{"formula": "tetragonal BaHf₂O₆Pb", "sg": "P4/mmm", "case": "at 5 GPa", "xc": "PBEsol", "calculated band-gap energy [eV]": 3.49}
{"formula": "Sr2ZnMoO6", "sg": "Fm-3m", "case": "at 2 GPa", "xc": "HSE06@PBE", "calculated band-gap energy [eV]": 4.10, "observed": "Sr2ZnMoO6 (I4/m) at ambient pressure: band gap 2.7 eV (powder, diffuse reflectance)"}
{"formula": "tetragonal CdMoO₆Te", "sg": "P4̄2₁m", "case": "-4.5% biaxial strain in the (001) plane, other dimensions held", "xc": "HSE06@PBE", "calculated band-gap energy [eV]": 4.16, "observed": "unstrained CdMoO6Te (tetragonal, P-421m): band gap 3.59 eV"}
{"formula": "cuprite dicopper oxide", "case": "-0.75% biaxial strain in the (001) plane", "xc": "PBEsol", "calculated band-gap energy [eV]": 0.54, "observed": "unstrained Cu2O (Pn-3m): band gap 2.17 eV"}
{"formula": "cubic Na₃Sb", "xc": "HSE06@PBE", "calculated band-gap energy [eV]": 1.11, "observed": "Na3Sb (hexagonal, Na3As type, P63/mmc): band gap 1.1 eV (n-type)"}
{"formula": "tetragonal KMgSb", "sg": "P4/nmm", "case": "on the lattice of KMgBi", "xc": "PBE0@PBE", "calculated band-gap energy [eV]": 2.41}
{"formula": "hexagonal AgK₅Se₃", "sg": "P6̄2m", "xc": "HSE06@PBE", "calculated band-gap energy [eV]": 1.91}
{"formula": "hexagonal germanium", "sg": "P6₃/mmc", "xc": "WC+SOC", "calculated band-gap energy [eV]": 0.00}
{"formula": "CuBiBr2I2", "sg": "P2/m", "xc": "vdW-DF-C09", "calculated band-gap energy [eV]": 0.33}
{"formula": "SiGe", "sg": "I-4m2", "xc": "vdW-DF-cx", "calculated band-gap energy [eV]": 0.00, "observed": "Si0.5Ge0.5 (alloy, amorphous): optical gap 1.45 eV (film, hydrogenated a-Si,Ge:H, about 50 at.% Ge, glow discharge, Tauc plot)"}
{"formula": "MgCdS2", "sg": "P3m1", "xc": "HSE06@PBE", "calculated band-gap energy [eV]": 2.85}
{"formula": "cubic Hf₂KLaO₆", "sg": "Fm3̄m", "xc": "HSE06@PBE", "calculated band-gap energy [eV]": 4.93}
{"formula": "monoclinic Al₄As₅Ga₄P₃", "sg": "Pm", "case": "+1.6% uniaxial strain along [010], other dimensions held", "xc": "r²SCAN", "calculated band-gap energy [eV]": 1.35}
{"formula": "LaMnO3", "sg": "Pm-3m", "case": "at 2 GPa", "xc": "LDA+U", "calculated band-gap energy [eV]": 0.00, "observed": "LaMnO3 (perovskite, Pnma) at ambient pressure: band gap 1.1 eV"}
{"formula": "rhombohedral HKO₆V₂", "sg": "R3", "xc": "vdW-DF-C09", "calculated band-gap energy [eV]": 2.19}
{"formula": "orthorhombic Al₄IrNiRu₂", "sg": "Pmm2", "xc": "PBE", "calculated band-gap energy [eV]": 0.00}